Computed values

CaMg2Mn6P6 (P-3m1) by r²SCAN+rVV10 → net magnetization 0.0 μB/atom
boehmite (AlO(OH)) (Cmc21) by r²SCAN+rVV10 → enthalpy of formation -2.5 eV per atom; vs experiment: formation enthalpy -996.1 kJ/mol (calorimetry)
Rb2PbCl6 (Fm-3m) by DFT-HSE06 → calculated energy band gap 2.4 eV
CsVCl3 (P63/mmc) by r²SCAN+rVV10 → site magnetic moment (max.) 2.37 Bohr magnetons, μ_0M 0.00 T, lowest energy among non-FM spin configurations, referenced to FM -163 meV per magnetic atom; vs experiment: ordered moment 1.97 μB (for V, neutron diffraction)
ordered Ba0.5Ca0.5Cl2 (P21/c) by r²SCAN+rVV10 → calculated lowest direct bandgap 5.55 eV
SbBO3 (Pc) by rev-vdW-DF2 → net magnetization 0.0 μB/atom
Mn2CrGa (Fm-3m) by DFT-PBEsol → site magnetic moment (max.) 0.91 Bohr magnetons, μ_0M 0.26 T, magnitude of the spin polarisation of the Fermi-level density of states 77 %
Eu2AlTaO6 (R-3) by DFT-r2SCAN → mass density 8.61 g/cm^3, signed distance to the hull of all other phases (positive above) -34 meV atom⁻¹, E_coh 6.63 eV per atom
Co2CuAl3 (P-3m1) by DFT-r2SCAN → mass density 6.04 g/cm^3, signed distance to the hull of all other phases (positive above) 28 meV atom⁻¹, E_coh 4.43 eV per atom, density of states at the Fermi energy 0.21 per eV per atom
SrAgBi (P63/mmc) by DFT-PBE → average volume per atom 31 Å³/atom; vs experiment: volume 29.10 Å³/atom (diffraction)
VWO4 (I41md) by r²SCAN+U → mass density 7.57 g/cm^3, signed distance to the hull of all other phases (positive above) 22 meV atom⁻¹
TaBe4C3 (P63/mmc) by DFT-r2SCAN → average volume per atom 8 Å³/atom
ZnB2Se4 (I-4) by r²SCANh → average volume per atom 19 Å³/atom
Mn3Fe4Co2Si3 (Imm2) by DFT-PBE → site magnetic moment (max.) 2.52 Bohr magnetons, μ_0M 0.98 T, magnitude of the spin polarisation of the Fermi-level density of states 100 %, lowest energy among non-FM spin configurations, referenced to FM 33 meV per magnetic atom
AgSnSe2 (I41/amd) by HSEsol → calculated energy band gap 0.0 eV
LaB2C2 (P4/mbm) by DFT-r2SCAN → average volume per atom 12 Å³/atom; vs experiment: volume 11.55 Å³/atom (diffraction)
Ba2Te3Cl (Cmmm) by r²SCAN+rVV10 → enthalpy of formation -1.7 eV per atom
Ba2Sr2BiBr5 (Immm) by DFT-HSE06 → calculated energy band gap 1.8 eV
Co2I3Cl (C2) by a study of an altermagnet's splitting in HSE06 (with r²SCAN+rVV10's k-mesh correction) (remark: from a coarse k-mesh) → mean altermagnetic spin-splitting energy calculated with the HSE06 hybrid functional 0.103 eV
TlCaZrF7 (Cmcm) by DFT-r2SCAN → average volume per atom 16 Å³/atom
K2As4O7 (C2) by DFT-PBEsol → enthalpy of formation -1.4 eV per atom
Li2AgF4 (I4/mmm) by DFT-r2SCAN → average volume per atom 12 Å³/atom
CsNi2F8 (P2/m) by r²SCAN+U → mass density 3.75 g/cm^3, signed distance to the hull of all other phases (positive above) 35 meV atom⁻¹
Cr8NiZn (P4mm) by DFT-PBE → bulk modulus 160 GPa